1. Ca3PdCu in P21/m: HSE06 hybrid DFT average DOS within approximately ±0.2 eV of the Fermi level 0.391 states/eV per atom
2. chalcopyrite MgSnAs2: r2SCAN meta-GGA K_0 54 GPa
3. Nb2C in Pnma, Ti substituting for Nb (site 2 of 2), 1 in 16: r2SCAN meta-GGA lattice constant a 10.91 Å, unit-cell parameter b 3.104 Å, c-axis length 4.965 Å, average distance from the impurity site to the 3 nearest atoms 2.169 Å, change in cell volume per atom -0.418 %
4. Ag7Cu in P4/mmm, (110) surface, 4.0 Å thick: r2SCAN meta-GGA E_vac − E_F 4.42 eV
5. ordered HgSe0.4Te0.6 in I-4m2, (100) surface, 6.8 Å thick: HSE06 hybrid DFT ionization energy 5.41 eV
6. RuNi8 in I4/mmm: r2SCAN meta-GGA average DOS within approximately ±0.2 eV of the Fermi level 0.860 states/eV per atom, spin polarisation of the electronic states near the Fermi level -56.22 %, maximum site-projected spin moment 1.608 μB
7. ZrB12 in Fm-3m, (001) surface, 7.4 Å film: sX-LDA (remark: doubtful: it includes the strain energy of another functional's geometry) surface energy 4.34 J/m^2
8. HfSSe, neutral Hf vacancy (next to 2 S and 4 Se) in a sheet, 36-atom cell: HISS+SOC conduction band minimum below the vacuum level 4.87 eV
9. Ba3As2O2Se6 in P-3m1: DFT (PBEsol) shear modulus (VRH average) 6.63 GPa, Hill-averaged Young's modulus 18.54 GPa, stiffness matrix element C11 31.47 GPa, stiffness matrix element C12 28.97 GPa, stiffness matrix element C13 19.06 GPa, stiffness matrix element C33 90.09 GPa
10. Na2MgH4S2O8 in P-1, Se at the O position (Se_O) (site 4 of 4), 1/16 substitution: r2SCAN+D3(BJ) lattice constant a 5.165 Å, unit-cell parameter b 5.807 Å, c-axis length 7.979 Å, average distance from the impurity site to the 3 nearest atoms 2.154 Å, change in cell volume per atom 10.09 %
11. Pd6NiAg in P4/mmm, neutral Pd-on-Ag antisite defect (Pd_Ag), 32 atoms per supercell: HSE06 hybrid DFT average DOS within approximately ±0.4 eV of the Fermi level 0.474 states/eV per atom, spin polarisation of the electronic states near the Fermi level -54.00 %, net spin magnetisation per cell 13.13 μB, maximum site-projected spin moment 1.468 μB
12. Ca2AsI in R-3m, (11-20) surface, 8.7 Å thick: HISS+SOC calculated E_g (direct) 2.083 eV
13. FePt3Ni2 in P-1: DFT (PBEsol) atomic volume 13.1 Å³ per atom
14. Mg7Sb in P-6m2, Cd at the Mg position (Cd_Mg) (site 2 of 3), 1/42 substitution: rSCAN (remark: doubtful: it includes the strain energy of another functional's geometry) substitution energy E_sub -0.29 eV
15. MgYPd2 in P4/mmm, neutral missing Y atom (v_Y), 32 atoms per supercell: OFR2 average DOS within approximately ±0.4 eV of the Fermi level 0.437 states/eV per atom
16. Hf2Ti2VSe10 in C2/m, 2D form, 2-layer: r2SCAN+D3(BJ) E_vac − E_F 5.81 eV
17. ScHf2Zr3N6 in C2/m, (010) surface, 14.4 Å thick: r2SCAN+SOC (remark: doubtful: it includes the strain energy of another functional's geometry) surface energy 3.05 J/m^2
18. Cu4Li3 in C2/m: r2SCAN meta-GGA lattice constant a 4.580 Å, unit-cell parameter b 17.80 Å, c-axis length 2.488 Å, ρ_calc 5.361 g/cc, avg. NN distance r_NN 2.468 Å, average distance from Li to its 12 nearest neighbors 2.590 Å
19. Ti2TaIr in P4/mmm, (110) surface, 8.7 Å thick: r2SCAN meta-GGA average DOS within approximately ±0.2 eV of the Fermi level 0.854 states/eV per atom
20. Ca2RuRhO6 in C2/m, (110) surface, 8.9 Å thick: r2SCAN meta-GGA (remark: doubtful) E_vac − E_F 4.89 eV
21. Au2Al in Cmc21, (010) surface, 4.4 Å film: r2SCAN meta-GGA surface energy 1.06 J/m^2
22. Sc8P3S4O in R-3m, B at the S position (B_S) (site 1 of 2), 1/8 substitution: r2SCAN meta-GGA substitution energy E_sub 2.66 eV
23. AuSb2F12 in P-1: r2SCAN+D3(BJ) lattice constant a 5.116 Å, unit-cell parameter b 5.370 Å, c-axis length 8.587 Å; vs experiment: a = 5.3, b = 5.438, c = 8.768 Å (on the paper's own axes)
24. BeZnS2 in Pna2_1, neutral missing Be atom (v_Be), 32 atoms per supercell: r2SCAN meta-GGA average outward displacement of the defect's nearest neighbors 0.056 Å, largest displacement magnitude among host-lattice atoms 0.083 Å
25. CoPt3 in R-3m, (10-10) surface, 7.8 Å film: r2SCAN meta-GGA surface energy 2.03 J/m^2
26. UCuAs2 in P4/nmm, Ni at the Cu position (Ni_Cu), 1/8 substitution: PBEsol+SOC average DOS within approximately ±0.4 eV of the Fermi level 1.388 states/eV per atom, net spin magnetisation per cell 12.82 μB, maximum site-projected spin moment 1.543 μB, maximum absolute site-resolved orbital moment m_orb 2.040 μB
27. HfTe in P-6m2, neutral Hf-on-Te antisite, 36-atom cell: r2SCAN meta-GGA average outward displacement of the defect's nearest neighbors -0.037 Å, largest displacement magnitude among host-lattice atoms 0.344 Å
28. Ba4Au3Al in Pmm2, neutral Al-on-Au antisite (site 2 of 3), 32-atom cell: r2SCAN+SOC average DOS within approximately ±0.4 eV of the Fermi level 0.774 states/eV per atom
29. SnSiO4 in Cmmm, Ge substituting for Si, 1 in 4: HSE06 hybrid DFT substitution energy E_sub 2.71 eV
30. HfRu3C in Pm-3m, P at the C position (P_C), 1/8 substitution: HSE06 hybrid DFT (remark: doubtful: it includes the strain energy of another functional's geometry) substitution energy E_sub 1.00 eV
31. NiAs-type titanium monoselenide in P6_3/mmc, Cd at the Ti position (Cd_Ti), 1/18 substitution: DFT (PBEsol) average DOS within approximately ±0.4 eV of the Fermi level 0.669 states/eV per atom
32. Mg2CuAs2O8 in P-1, (001) surface, 18.6 Å thick: r2SCAN+D3(BJ)-ATM (remark: doubtful: it includes the strain energy of another functional's geometry) surface energy 0.64 J/m^2